Simulation summary

We ran DFT (PBE) on MoNb2N3 (P-6m2) and found that its volume is 10.7 Å³/atom.
We ran GFN1-xTB (tight binding) on fluorite-type CoSi2 (Fm-3m) (ε_[001] = -2%, uniaxial) and found that its volume is 13.6 Å³/atom. As measured, unstrained CoSi2 (Fm-3m) has a volume of 12.87 Å³/atom (diffraction).
When MoTaCN (P4/mmm) is calculated with DFT (PBE), the volume is 10.7 Å³/atom.
When MgZn2Se3 (I-4m2) is calculated with PBE+D4, the volume is 24.1 Å³/atom.
We ran GFN1-xTB (tight binding) on B20 CoSi (P213) (at 4.5 GPa) and found that its volume is 11.2 Å³/atom.
We ran DFT (PBEsol) on Ba2NCl (R-3m) and found that its volume is 27.0 Å³/atom.
When NiBiSe (P213) is calculated with PET-OMAD-S (machine-learned potential), the volume is 19.4 Å³/atom.
When YSi2 (R-3m) is calculated with DFT (PBE), the volume is 21.0 Å³/atom. As measured, YSi2 (P6/mmm) has a volume of 17.71 Å³/atom (diffraction).